Computed values

Within DFT-PBEsol, the (100) surface of SnSi2CGe2 (I-4m2) (5.5 Å film) is found to have a work function Φ of 4.88 eV. Within DFT-r2SCAN, a (010)-oriented surface of ZrPtSi2 (#26) (slab thickness = 20.8 Å) is found to have a work function Φ of 3.02 eV. A sheet of NbNBr (P3m1) (1 layer) was studied in PBE+D3(BJ) (remark: doubtful), where its work function Φ equals 4.80 eV. A (010) film of Ca2AgSi (about 8 Å thick (on the ordered crystal's own axes), with Cd for the outermost Ag) was studied in DFT (LDA), where its work function Φ equals 3.02 eV. A (110)-oriented surface of Fe2Co2PtNi (#123) (slab thickness = 8.2 Å) was studied in DFT-PBEsol, where its work function Φ equals 4.76 eV. Experiment gives FeSe (P4/nmm) a work function of 5.05 eV (on the (001) face, by laser photoemission, on a cleaved crystal). Within DFT-PBE, a sheet of FeSe (P4/nmm) (3 layers) (remark: doubtful) is found to have a work function Φ of 4.33 eV. The (100) surface of LaNi2SnSi (I4mm) (6.4 Å film) was studied in DFT-PBE, where its work function Φ equals 3.60 eV. A (001)-oriented surface of CdIn2 (#12) (slab thickness = 7.6 Å) was studied in DFT-PBEsol, where its work function Φ equals 4.11 eV.